First-principles data

hybrid DFT (HSE06) run on orthorhombic SrCa₂TeN₄ (space group Pmn2₁) finished: ΔE_f = -0.47 eV atom⁻¹
hybrid DFT (HSE06) run on rhombohedral SrCa₃Pt₂Pd (space group R3m), R3m chemical order, 25% hetero-pairs (remark: doubtful: it includes the strain energy of another functional's geometry) finished: ΔE_f = -0.79 eV atom⁻¹
SCAN run on Fe2N (space group P-31m) finished: density of states N(E) averaged over approximately E_F ± 0.2 eV = 0.771 states/eV per atom, degree of spin polarisation around E_F = -38.24 %, highest spin magnetic moment among all atomic sites = 2.052 μ_B [experimental value: Fe2N (Pbcn): ordered moment 0.06 μB (for Fe, average moment per Fe)]
PBEsol+D3(BJ) run on trigonal Sn₃S₃Se₂Te (space group P3m1), (0001) in-plane biaxial strain of +1.6% (remark: doubtful: the average over energy may be far from the value at the Fermi level itself, and can even change the other way) finished: density of states N(E) averaged over approximately E_F ± 0.2 eV = 0.150 states/eV per atom
optB88-vdW run on MgHg3Se2Te2 (space group Cmmm) finished: density of states N(E) averaged over approximately E_F ± 0.2 eV = 0.387 states/eV per atom
r²SCAN+D3(BJ) run on orthorhombic GaSCl (space group Amm2), (001) in-plane biaxial strain of +1.5% finished: CBM effective mass = 0.32 m_0
DFT (r2SCAN) run on monoclinic Mg₃Y₂LuN₃O₃ (space group C2/m) finished: Debye characteristic temperature from elastic data = 651.6 K
r²SCAN+rVV10 run on hexagonal PdIr₃Ge₂ (space group P-6m2) (remark: doubtful: it includes the strain energy of another functional's geometry) finished: ΔE_f = -0.04 eV atom⁻¹
AM05 run on cubic MgMo₅Te₈ (space group F-43m) (remark: doubtful: the gap is so narrow that the bands may be crossed or inverted) finished: calculated E_gap = 0.13 eV
DFT-LDA run on tetragonal TaVPd (space group P4mm), at p = 3 GPa finished: density of states N(E) averaged over approximately E_F ± 0.2 eV = 0.898 states/eV per atom
PET-OMAD-S+D3(BJ) (machine-learned potential) run on monoclinic C₂₀H₈N₂S₄ (space group P2₁), at p = 3 GPa (remark: without LO-TO splitting) finished: highest optical phonon frequency at Γ = 3173 cm-1
HISS run on Hf2Zr4CoSn2 (space group Amm2) finished: density of states N(E) averaged over approximately E_F ± 0.2 eV = 0.494 states/eV per atom
PBEsol+SOC run on FeMn (space group Pmma) (remark: doubtful) finished: calculated E_gap = 0.00 eV
DFT (PBEsol) run on Sr2CuGaO3S (space group P4/nmm) finished: orientationally averaged effective hole mass (harmonic average) = 0.848 m_0
DFT (PBEsol) run on monoclinic H₈Ni₃P₂O₁₂ (space group P2₁/c) (remark: doubtful) finished: orientationally averaged effective hole mass (harmonic average) = 7.948 m_0
MS-B86bl run on tetragonal Mo₃Au₂ (space group I4/mmm), using the Nb₃Au₂ cell parameters finished: calculated E_gap = 0.00 eV
DFT (PBEsol) run on hexagonal SrFe₂O₆ (space group P6₃/mcm) (remark: not the ground state) finished: C44 = 38.57 GPa, highest spin magnetic moment among all atomic sites = 2.233 μ_B, polycrystalline Poisson's ratio ν (Hill average) = 0.324, speed of sound (longitudinal, polycrystalline) = 6.243 km s⁻¹, v_t (polycrystal) = 3.183 km s⁻¹, Debye characteristic temperature from elastic data = 460.4 K
DFT (r2SCAN) run on tetragonal CaPdBN (space group P4/nmm), (110) in-plane biaxial strain of +3% finished: V/N = 14.2 A^3/atom
DFT (PBEsol) run on trigonal SrCuO₆I (space group P-31m) finished: ΔE vs. P312 order = 336.3 meV/atom
DFT (r2SCAN) run on hexagonal CaAs (space group P-62m), -0.5% [0001] uniaxial strain finished: ⟨ε_⊥⟩ = 0.089 %
PET-OMat-S (machine-learned potential) run on cubic InAs (space group Pa-3) finished: theoretical Vickers hardness (H_v, empirical model) = 3.689 GPa, speed of sound (longitudinal, polycrystalline) = 3.670 km s⁻¹, v_t (polycrystal) = 2.045 km s⁻¹, Debye characteristic temperature from elastic data = 226.1 K [experimental value: InAs (F-43m): Knoop hardness 380 kgf/mm², or 3.73 GPa (25 g load, orientation-dependent), longitudinal speed of sound 4.28 km/s, transverse speed of sound 2.35 km/s, Debye temperature 249 K (bulk value)]
DFT-LDA run on cubic Cu₃Ga (space group Fm-3m), using the Co₃Ga cell parameters finished: density of states N(E) averaged over approximately E_F ± 0.2 eV = 0.239 states/eV per atom, average v_F = 12.56 10⁵ m/s
HSE03+SOC run on tetragonal Pd₅Ag₂Te (space group I4mm) finished: calculated E_gap = 0.00 eV
PET-OMat-S (machine-learned potential) run on V7Mo2 (space group C2/m), at 4 GPa finished: V/N = 13.7 A^3/atom